First-principles data

tetragonal Rb5AgO2Te [P4/mmm] by HSE06 → volume 34.6 Å³/atom
tetragonal HfTa2N [P4/nmm], under an applied pressure of 2 GPa by r2SCAN+D3(BJ) → volume 14.8 Å³/atom
rhombohedral HgO [R3m] by r2SCAN → volume 17.3 Å³/atom; vs measured: HgO (Imm2): volume 16.13 Å³/atom (diffraction)
hexagonal KNbSe2 [P63/mmc] by PBEsol → volume 22.2 Å³/atom; vs measured: volume 22.34 Å³/atom (diffraction)
orthorhombic Ga3InNAs3 [Pmm2] by HISS → volume 20.2 Å³/atom
orthorhombic Sr2Ni2Si5Ge [Amm2], under an applied pressure of 6 GPa by HSE06 → volume 16.3 Å³/atom
tetragonal ZrTiZnGa [I-4m2] by MS1 → volume 16.9 Å³/atom
AlAsO4 [F-43m] by LDA+U → volume 19.9 Å³/atom; vs measured: AlAsO4 (P3121): volume 13.68 Å³/atom (diffraction)
trigonal LuGa4AlP6 [P3m1] by PBEsol → volume 21.4 Å³/atom
tetragonal Li3PSe4 [I-42m] by PBE0 → volume 22.9 Å³/atom
chalcopyrite AgAlS2 [I-42d] by MACE-MPA-0+D3(BJ) (machine-learned potential) → volume 20.9 Å³/atom; vs measured: volume 20.80 Å³/atom (diffraction)
trigonal HfPt3S8 [P-3m1], +3% (0001) biaxial strain by rVV10 → volume 20.5 Å³/atom
monoclinic Li2ZnSnSe2Te2 [C2] by LDA → volume 26.1 Å³/atom
tetragonal RbAlF4 [P4/mmm] by r2SCAN+SOC → volume 14.0 Å³/atom; vs measured: volume 14.07 Å³/atom (diffraction)
Li2MgHgF6 [R3], +3% uniaxial strain along [0001] by PBEsol → volume 11.4 Å³/atom
half-Heusler TiPtGe [F-43m] by LDA → volume 17.0 Å³/atom